Simulation summary

crystal & space group & case & functional & remark & result & measured \\
\hline
monoclinic CaMoO6SrV & Pc, monoclinic & - & r²SCAN & - & maximum on-site magnetic moment 1.40 Bohr magnetons; J_s 0.00 T; energy gain of the FM state over the most stable alternative spin configuration -154 meV per magnetic atom & - \\
orthorhombic In2O5Ti & Pnma, orthorhombic & - & r²SCANh & - & ε_inf 4.66; minimum optical phonon frequency at q = 0 72 cm⁻¹; highest zone-centre phonon wavenumber with the longitudinal-optical (LO) correction 863 cm⁻¹ & - \\
orthorhombic CdMg2Sb6Sr3Zn3 & Pnma, orthorhombic & (201) surface plane & r²SCAN & perhaps lowered by a distortion & surface formation energy 0.5 J/m^2 & - \\
triclinic MgO4W & P-1, triclinic & - & r²SCANh, of the electrons alone, at long wavelengths & - & refr. index 1.892; Δn 0.215 & MgO4W (P2/c): refractive index 2.016 (at 1064 nm, middle principal value, prisms) \\
tetragonal BrO2Ta & P4/mmm, tetragonal & - & DD-RSH-CAM with spin-orbit coupling & - & calculated DD-RSH-CAM E_g(min. direct) − E_g(fundamental) 0.00 eV & - \\
monoclinic CuO4PdPt2 & P2/m, monoclinic & gap: HSE06, wavelength: 365, period: 100, width: 30, height: 150 & Meep, on r²SCAN+U & - & extinction ratio of the wire-grid polariser at a wavelength of 365 nm 15.1 dB; WGP transmittance at 365 nm 72 % & - \\
weberite-type Ca2O7Sb2 & - & - & r²SCAN, without spin-orbit coupling, over all directions & - & average electron effective mass 0.35 m₀ & - \\
hexagonal AlC3Ti4 & P63/mmc, hexagonal & - & r²SCAN & - & K_0 183 GPa & - \\